melilite-type Na2LiBe2F7: calculated and measured properties

Volume: calculated: r2SCAN+rVV10 11.12 Å³/atom; HSE 11.68 Å³/atom; r²SCAN 11.33 Å³/atom | expt.: 11.63 Å³/atom (diffraction)